DFT results

At the vdW-DF2 level, Ta3Hf2V3C8 [P2/m] shows a density of electronic states g(E) within roughly 0.4 eV on either side of the Fermi level of 0.411 states/eV per atom. At the N12 level, Pd9Fe2Mg [I4/mmm] (I4/mmm order with 67% unlike pairs) shows a density of electronic states g(E) within roughly 0.4 eV on either side of the Fermi level of 0.993 states/eV per atom, a spin polarisation of the electronic states near the Fermi level of -35.41 % and a largest on-site spin moment of 3.089 μB. At the HSE06 level, Rh2UGe2 [I4/mmm] (+2.4% uniaxial strain along [100]) shows a density of electronic states g(E) within roughly 0.4 eV on either side of the Fermi level of 0.331 states/eV per atom and a largest on-site spin moment of 2.372 μB. According to PBEsol, Pt2RhNiMg4Sb4 [I222] has a density of electronic states g(E) within roughly 0.4 eV on either side of the Fermi level of 0.508 states/eV per atom. According to PBEsol, Cd6SnS3Se4 [Cm] (-1% biaxial strain in the (001) plane) has a density of electronic states g(E) within roughly 0.4 eV on either side of the Fermi level of 0.082 states/eV per atom, a strain-induced change in total energy of 1.805 meV per atom and a mean in-plane stress (negative in compression) of -1.198 GPa. At the HSE06 level, RuTiZrCa3O9 [Amm2] shows a density of electronic states g(E) within roughly 0.4 eV on either side of the Fermi level of 0.052 states/eV per atom, a spin polarisation of the electronic states near the Fermi level of -100 % and a largest on-site spin moment of 1.287 μB. According to PBEsol, Sn3Zn3Se4Te2 [C2/m] has a density of electronic states g(E) within roughly 0.4 eV on either side of the Fermi level of 0.249 states/eV per atom. According to v2-sregTM, Sc5SiSe4S [C2/m] (-1% biaxial strain in the (001) plane) has a density of electronic states g(E) within roughly 0.4 eV on either side of the Fermi level of 0.241 states/eV per atom. According to MS0, AlIn6Sb6As [R3m] (at 2 GPa) has a density of electronic states g(E) within roughly 0.4 eV on either side of the Fermi level of 0.052 states/eV per atom. According to HSE06+D3(BJ), Mo3HfS6Te2 [P3m1] has a density of electronic states g(E) within roughly 0.4 eV on either side of the Fermi level of 0.112 states/eV per atom. According to r²SCAN+rVV10, CuPd2Sc3 [P-3m1] has a density of electronic states g(E) within roughly 0.4 eV on either side of the Fermi level of 0.653 states/eV per atom. At the mBEEF level, TiCo2CuAlGa [Pmm2] (Pmm2 order with 50% unlike pairs) shows a density of electronic states g(E) within roughly 0.4 eV on either side of the Fermi level of 0.564 states/eV per atom. At the LDA level, G-phase Al12Mn (-1.5% biaxial strain in the (001) plane) shows a density of electronic states g(E) within roughly 0.4 eV on either side of the Fermi level of 0.292 states/eV per atom. According to OFR2, Pt8Sc2As [P4/mmm] has a density of electronic states g(E) within roughly 0.4 eV on either side of the Fermi level of 0.399 states/eV per atom. At the r2SCAN level, MoVB3 [C2/m] shows a density of electronic states g(E) within roughly 0.4 eV on either side of the Fermi level of 0.370 states/eV per atom. Experimentally, MnTe2 (pyrite, Pa-3) has an ordered moment of 5 μB (for Mn). At the BEEF-vdW level, MnTe2 [C2/m] shows a density of electronic states g(E) within roughly 0.4 eV on either side of the Fermi level of 0.634 states/eV per atom, a spin polarisation of the electronic states near the Fermi level of 1.35 % and a largest on-site spin moment of 3.197 μB. In the lab, Mn3Si2Te6 (P-31c) at ambient pressure shows an ordered moment of 4.2 μB (single crystal, for Mn, 4 K, single-crystal neutron diffraction). At the PBEsol level, manganese silicon telluride [P-31c] (at 1.5 GPa) (remark: not the ground state) shows a density of electronic states g(E) within roughly 0.4 eV on either side of the Fermi level of 0.572 states/eV per atom, a spin polarisation of the electronic states near the Fermi level of -9.74 % and a largest on-site spin moment of 3.754 μB. According to mBEEF, MoNbTi2S8 [Pmm2] (+1% uniaxial strain along [100]) has a density of electronic states g(E) within roughly 0.4 eV on either side of the Fermi level of 0.337 states/eV per atom. According to PBEsol, Ag2Sb2MnSe6 [C2/m] has a density of electronic states g(E) within roughly 0.4 eV on either side of the Fermi level of 0.336 states/eV per atom, a spin polarisation of the electronic states near the Fermi level of 43.88 % and a largest on-site spin moment of 3.418 μB. According to rev-vdW-DF2, Mo3NbSe6Te2 [P3m1] (at 2 GPa) has a density of electronic states g(E) within roughly 0.4 eV on either side of the Fermi level of 0.311 states/eV per atom. At the OFR2 level, NbAuGa [P-6m2] shows a density of electronic states g(E) within roughly 0.4 eV on either side of the Fermi level of 0.617 states/eV per atom. According to PBEsol, LaYRh2In4 [C2/m] (at 1.5 GPa) has a density of electronic states g(E) within roughly 0.4 eV on either side of the Fermi level of 0.506 states/eV per atom. According to BEEF-vdW, MnHf3Sc3TeSe [P-6] (no spin) has a density of electronic states g(E) within roughly 0.4 eV on either side of the Fermi level of 0.989 states/eV per atom. According to TM, Au2Ni [Cmcm] (remark: doubtful) has a density of electronic states g(E) within roughly 0.4 eV on either side of the Fermi level of 1.094 states/eV per atom.